Compound  Space group  System  measured  Functional  Average volume per atom [Å^3/atom]
cubic WRe  Pm3̄m, no. 221  -  -  PBE  15.6
monoclinic NaFeIO₆  C2, no. 5  -  -  r2SCAN+U  12.7
trigonal Co₈H  P3̄m1, no. 164  -  -  r2SCAN  9.7
La2CoAlO6  P21/c  -  -  r2SCAN+U  11.0
inverse Heusler Fe₂CoGe  -  -  -  r2SCAN  11.5
trigonal Li₅(CN₂)N  P3m1, no. 156  no spin  -  r2SCAN  9.5
tetragonal Np₂SnGe₂  P4/mbm, no. 127  -  -  r2SCAN  23.7
monoclinic RuOF₂  C2/c, no. 15  -  -  r2SCAN  12.4
hexagonal SrAuBi  P6₃/mmc, no. 194  -  volume = 28.80 Å³/atom (diffraction)  r2SCAN  30.0
RbAlH4  I41/amd  -  -  r2SCAN  16.7
Mn2Si2O7  Cm  -  -  r2SCAN+U  11.1
orthorhombic LiBeH₃  Pnma, no. 62  -  volume = 6.30 Å³/atom (diffraction)  r2SCAN  6.2
hexagonal Hf₂TaB₆  P6/mmm, no. 191  -  -  PBE  9.7
CuPS  Pnma  -  -  HSEsol  17.0
rhombohedral Hf₆Rh₃Au₄Sn₇  R3, no. 146  -  -  r2SCAN  22.6
rhombohedral LiTi₂O₂  R3̄m, no. 166  -  -  r2SCAN  10.8
triclinic Bi₄NiCoO₈  P1̄, no. 2  -  -  r2SCAN+U  14.6
hexagonal FeMoN₂  P6₃/mmc, no. 194  -  -  r2SCAN  9.7
orthorhombic TaW₂B₃  Cmcm, no. 63  no spin  -  PBE  10.8
hexagonal Re₆BeB₂  P6₂22, no. 180  -  -  r2SCAN  11.7
PtSnF8  C2  -  -  r2SCAN+rVV10  12.1
CsCl-type strontium telluride  -  -  -  r2SCAN+rVV10  33.3
orthorhombic Mg₅NiMnO₈  Immm, no. 71  -  -  r2SCAN+U  9.5
rhombohedral MnAs₂O₇  R3̄, no. 148  -  -  r2SCAN+U  13.6